Calculated properties

Bi2O6S [C2/c, monoclinic], (001) surface, film 11.7 angstroms in thickness
functional: HSE06
E_vac − E_VBM: 6.7 eV

Sr2LaMn2O7 (strontium lanthanum manganese oxide) [I4/mmm, tetragonal]
functional: HSE06
average DOS within approximately ±0.4 eV of the Fermi level: 0.044 states/eV per atom
electron spin polarization in an energy window around EF: 100 %
maximum local spin moment: 3.208 μ_B
measured: ordered moment = 2.63 μB (bilayer Ruddlesden-Popper, tetragonal, type-A AFM, for Mn, 20 K, single crystal neutron diffraction)

Cs2NiCl5 (cesium nickel chloride) [I4mm, tetragonal]
functional: r2SCAN
average electron effective mass: 2.92 m_0

TiTa2WN4 (titanium tantalum tungsten nitride) [P3m1, trigonal], Nb-on-Ta substitution (Nb_Ta) (site 1 of 2), 1 out of 8
functional: HISS
average DOS within approximately ±0.4 eV of the Fermi level: 0.152 states/eV per atom